BiF₆Ru (space group R3̄), Ti_Ru, 1 out of 4 by r2SCAN meta-GGA -> lattice constant a 5.293 Å, lattice constant c 14.96 Å, mean distance from the doped site to its 6 nearest neighbours 1.910 Å, change in volume per atom 0.055 %
H2MnAsO5 (space group C2/c) by HSE06 hybrid DFT (remark: not the ground state) -> lattice constant a 6.980 Å, lattice constant b 7.919 Å, lattice constant c 7.528 Å
Br₅K₂Ni (space group I4mm), Te_Br (5-fold site), 1 out of 20 by r2SCAN meta-GGA -> lattice constant a 7.561 Å, lattice constant c 9.272 Å, mean distance from the doped site to its nearest neighbour 2.560 Å, change in volume per atom 2.493 %
pyrite-type palladium pernitride by r2SCAN meta-GGA -> lattice constant a 5.016 Å
La3Co2Ni4 (space group C2/m), Ba substituting for La (site 2 of 2), 1 in 9 by r2SCAN meta-GGA -> lattice constant a 10.84 Å, lattice constant b 3.977 Å, lattice constant c 8.060 Å, mean distance from the doped site to its 12 nearest neighbours 3.183 Å, change in volume per atom 1.276 %
rock-salt cadmium oxide by r2SCAN meta-GGA -> lattice constant a 4.724 Å [experimental value: a = 4.7 Å]
BC8 silicon, Nb_Si, 1 out of 64 by r2SCAN meta-GGA -> lattice constant a 6.642 Å, mean distance from the doped site to its 4 nearest neighbours 2.545 Å, change in volume per atom -0.191 %
HInRbSb (space group R3m) by HSE06 hybrid DFT -> lattice constant a 4.607 Å, lattice constant c 20.18 Å, density 4.338 g/cm³, mean distance to the nearest neighbour 2.353 Å, mean distance from Rb to its 3 nearest neighbours 2.916 Å
Mn₅Nb₄Zr (space group P4/mmm) by GGA-PBEsol -> lattice constant a 3.045 Å, lattice constant c 15.29 Å, density 8.637 g/cm³, mean distance to the nearest neighbour 2.617 Å, shortest distance between two atoms 2.587 Å
SnTi₃ (space group Pm3̄m), Mo_Sn, 1 out of 8 by r2SCAN meta-GGA -> lattice constant a 4.141 Å, mean distance from the doped site to its 12 nearest neighbours 2.848 Å, change in volume per atom -0.941 %
MgS₆SeZn₆ (space group R3m) by r2SCAN meta-GGA -> lattice constant a 3.864 Å, lattice constant c 66.38 Å
Al₃CuPt₄Sr₂ (space group P4̄m2), Li_Cu, 1 out of 4 by r2SCAN meta-GGA -> lattice constant a 4.345 Å, lattice constant c 10.27 Å, mean distance from the doped site to its 4 nearest neighbours 2.604 Å, change in volume per atom 0.250 %
L12 Fe₃Ga (space group Pm3̄m), Zr_Ga, 1 out of 8 by GGA-PBEsol -> lattice constant a 3.620 Å, mean distance from the doped site to its 12 nearest neighbours 2.642 Å, change in volume per atom 1.843 %
RuSn2 (space group I4/mcm), Ag substituting for Ru, 1 in 8 by GGA-PBEsol -> lattice constant a 6.419 Å, lattice constant c 5.693 Å, mean distance from the doped site to its 10 nearest neighbours 2.872 Å, change in volume per atom 1.643 %
NbRu2Al (space group Fm-3m), Ag substituting for Al, 25% Ag by r2SCAN meta-GGA -> lattice constant a 6.182 Å, mean distance from the doped site to its 8 nearest neighbours 2.733 Å, change in volume per atom 1.357 %
CsGdMnSe₃ (space group Cmcm) by GGA-PBEsol (remark: not the ground state) -> lattice constant a 4.187 Å, lattice constant b 15.72 Å, lattice constant c 10.99 Å [experimental value: a = 4.236, b = 15.761, c = 11.138 Å (single crystal, 153 K, single-crystal X-ray diffraction, on the paper's own axes)]